Within PBE, ZrMoS₄ (Cm) (remark: doubtful) is found to have an electronic DOS in a window of about ±0.4 eV centered on the Fermi energy of 0.193 states/eV per atom.
Within SevenNet-l3i5 (machine-learned potential), chalcopyrite CdSnAs₂ is found to have a volume per atom of 29 Å3/atom.
Within HSE06, MoSSe (P6̄m2) (at a (0001) biaxial strain of +0.8%) is found to have a computed largest gap near E_F of 1.005 eV and a computed energy gap between occupied and unoccupied states of 1.005 eV. In the lab, MoSSe (P3m1) shows an optical gap of 1.78 eV (film, 1 layer, 0 K, photoluminescence of the neutral exciton).
Within MACE-MPA-0 (machine-learned potential), a Ga substitutional on Si (site 5 of 9) in ordered Ge₀.₁Si₀.₉ (R3m) (1 out of 36) is found to have a ΔE_sub of 0.3 eV.
Within PBE, Al substituting for Si (site 3 of 5) in SnSi5C3Ge3 (Pm) (10% Al) is found to have an a-axis length of 6.433 Å, a lattice parameter b of 3.497 Å, a c-axis lattice parameter of 8.724 Å, a ⟨d_NN⟩ (dopant site, 2-fold coordination) of 2.032 Å and a relative change in volume per atom of 0.143 %.
Within r²SCAN, the (010) surface plane of ScTaO₄ (P1̄) (5.1 Å thick film) is found to have a surface energy of 2.0 J/m^2.
Within PBEsol, the (100) surface of Si3C2Ge (C2) (9.9 Å film) is found to have an average nearest-neighbor distance ⟨d_NN⟩ of 1.953 Å, a film thickness measured between the outermost atomic centers of 9.665 Å and a shortest interatomic distance d_min of 1.791 Å.
L12 PtAu3 (Pm-3m) was studied in PBEsol, where its formation energy per atom equals 0.0 eV per atom.
Within RPBE+D3, the (010) surface plane of Al₂GaP₂As (Imm2) (7.9 Å thick film) is found to have a computed energy gap of 1.3 eV.
Ge substituting for In in InAl3O6 (R3) (1 in 4) was studied in PBEsol, where its net spin magnetization integrated over the cell equals 0.926 Bohr magnetons and its maximum site-projected spin moment equals 0.294 Bohr magnetons.
Within PBEsol, orthorhombic BaF₂ is found to have a computed energy gap of 6.7 eV. When BaF2 (Fm-3m) is measured, the band gap is 10.6 eV.
Within HSE06, a neutral O interstitial defect in Sc₂GaN₃ (P3̄m1) (periodic cell with 24 atoms) is found to have a computed largest gap near E_F of 2.372 eV and a computed energy gap between occupied and unoccupied states of 2.372 eV.
Within r2SCAN+D4, the neutral Zn vacancy in BeZnO₂ (P3m1) (periodic cell with 36 atoms) is found to have a net spin magnetization integrated over the cell of 2 Bohr magnetons and a maximum site-projected spin moment of 0.348 Bohr magnetons.
A neutral Si-on-Co antisite in B20 CoSi (P213) (32-atom cell) was studied in PBE, where its computed energy gap between occupied and unoccupied states equals 0.000 eV.
Within revPBE, a (111)-oriented slab of Au (≈9 Å thick, Au → Fe substitution at the outermost Au sites) is found to have a magnetic moment of 0.8 Bohr magnetons per atom.
Within r²SCAN, the (11-20) surface of ScZnAlO4 (R3m) (6.4 Å film) is found to have a surface energy of 1.3 J/m^2.
The neutral P vacancy (site 2 of 2) in ordered GaP₀.₅As₀.₅ (R3m) (periodic cell with 32 atoms) was studied in LDA, where its computed energy gap between occupied and unoccupied states equals 0.000 eV.
Within MACE-MPA-0 (machine-learned potential), monoclinic HfO₂ (P2₁/c) is found to have a volume per atom of 12 Å3/atom. As measured, it has a volume of 11.53 Å³/atom (diffraction).
The (010) surface plane of ordered Mo₀.₇₅W₀.₂₅Si₂ (Immm) (7.9 Å thick film) was studied in PBEsol, where its work function equals 4.5 eV.
Within HSE06, the (112̄0) surface plane of ordered Cd₀.₅Hg₀.₅Te (R3m) (4.6 Å thick film) is found to have an EA of 3.3 eV.
Within SevenNet-0+D3(BJ) (machine-learned potential), the (112̄0) surface plane of H₂Cd₂O₂BrCl (P3m1) (9.2 Å thick film) is found to have a surface energy of 0.5 J/m^2.
Within r²SCAN, InI (Cmcm) is found to have an a-axis length of 4.882 Å, a lattice parameter b of 12.89 Å, a c-axis lattice parameter of 4.816 Å, a density ρ of 5.299 g/cm^3, an average nearest-neighbor distance ⟨d_NN⟩ of 3.222 Å and a shortest interatomic distance d_min of 3.222 Å. As measured, InI (Cmcm) has a = 4.75, b = 12.76, c = 4.91 Å (diffraction, on the paper's own axes) and a density of 5.32 g/cm³.
Within MACE-MPA-0+D3(BJ) (machine-learned potential), Br substituting for Se in SiSeS (Pban) (1 in 16) is found to have a ΔE_sub of 0.1 eV.
Within WC, a Bi substitutional on W in a sheet of WTe₂ (-0.75% in-plane biaxial strain, 8.33% Bi doping) is found to have a work function of 4.3 eV.